CrSi2 in P6422, -1.5% biaxial strain in the (0001) plane; SevenNet-0 (machine-learned potential) (remark: without LO-TO splitting); highest zone-center phonon: 354 cm-1 [lab value: unstrained CrSi2 (P6422): highest zone-centre phonon = 456 cm⁻¹ (single crystal, 295 K, circularly polarised Raman)]